DFT results

Task: estimate the HSE06 hybrid DFT result for N replacing C (N_C) in orthorhombic Si4CGe3 (Pmm2, orthorhombic) (1/4 substitution).
Answer: calculated widest gap near the Fermi level 0.543 eV and calculated gap between filled and empty levels 0.000 eV

Q: What does DFT (PBEsol) give for Cu substituting for Rh (4-fold site) in Yb4Rh7Ge6 (Im-3m) (1 in 14) (remark: doubtful)?
A: The density of states within about 0.4 eV of the Fermi level is 3.200 states/eV per atom and the net spin moment of the cell is 1.43 μB.

Q: What does DFT (PBEsol) give for the (100) surface of tetragonal Al5P4Sb (I-4, tetragonal) (13.3 Å thick layer)?
A: The surface energy is 1.3 J/m².

Q: What does r2SCAN meta-GGA give for neutral Ag on the Al site (Ag_Al) (12-fold site) in monoclinic Al8Ag4Y (C2/m, monoclinic) (vs. pure elements, 26 atoms/cell)?
A: The formation energy is -0.4 eV.

Q: What does r2SCAN+SOC give for a neutral Mg vacancy in MgPt6Sn (P4/mmm) (32-atom cell, from the pure elements)?
A: The formation energy is 3.5 eV.

Task: estimate the r2SCAN+D3(BJ)-ATM result for Pt replacing Na (Pt_Na) in rhombohedral BiAg2NaBr6 (R3, rhombohedral) (1/4 substitution) (remark: doubtful).
Answer: net spin moment of the cell 1 μB

Q: What does DFT (PBEsol) give for the (001) surface of tetragonal NiIr2O6 (P42/mnm, tetragonal) (18.5 Å thick layer)?
A: The mean distance to the nearest neighbour is 1.886 Å, the distance between the film's outermost nuclei is 18.35 Å and the shortest distance between two atoms is 1.749 Å.

Q: What does SCAN+rVV10 give for In substituting for Sn in Fe3SnC (Pm-3m) (1 in 8) (remark: doubtful)?
A: The net spin moment of the cell is 42.07 μB.

Task: estimate the r2SCAN meta-GGA result for TiCu4 (I4/m) (remark: doubtful: it includes the strain energy of another functional's geometry).
Answer: formation energy -0.1 eV per atom
As measured, TiCu4 (Pnma) has a formation enthalpy of -27.65 kJ/mol (calorimetry).

Q: What does HSE06 hybrid DFT give for trigonal Cd2KRbAs2 (P-3m1, trigonal)?
A: The calculated smallest direct gap is 0.405 eV.

Q: What does r2SCAN meta-GGA give for TaW7As8 (Cm)?
A: The density of states within about 0.4 eV of the Fermi level is 0.441 states/eV per atom and the energy of mixing from WAs and TaAs in the Pnma structure is -4.459 meV/atom.

Task: estimate the DFT (PBEsol) result for a neutral Nb monovacancy (V_Nb) (site 4 of 4) in cubic Nb15Ti (Pm-3m, cubic) (32-atom host supercell, Nb-rich regime).
Answer: formation energy 2.7 eV

Q: What does r2SCAN+rVV10 give for a neutral Zn monovacancy (V_Zn) (site 2 of 4) in monoclinic Zn4SSe3 (Cm, monoclinic) (vs. pure elements, 32 atoms/cell)?
A: The formation energy is 3.8 eV.

Q: What does DFT (PBEsol) give for orthorhombic Al2Pd5U (Fmmm, orthorhombic)?
A: The lattice constant a is 5.836 Å, the lattice constant b is 5.837 Å and the lattice constant c is 14.67 Å.

Task: estimate the HISS+SOC result for a neutral Pt-on-Hf antisite (next to 1 S and 5 Se) in a sheet of Hf2Pt3S7Se3 (30-atom cell) (remark: doubtful).
Answer: electron affinity 4.5 eV

Q: What does r2SCAN meta-GGA give for a neutral Ti vacancy (site 1 of 3) in Ti5O (C2/c) (36-atom cell)?
A: The mean outward shift of the defect site's first shell of neighbours is 0.050 Å and the largest shift of a host atom is 0.080 Å.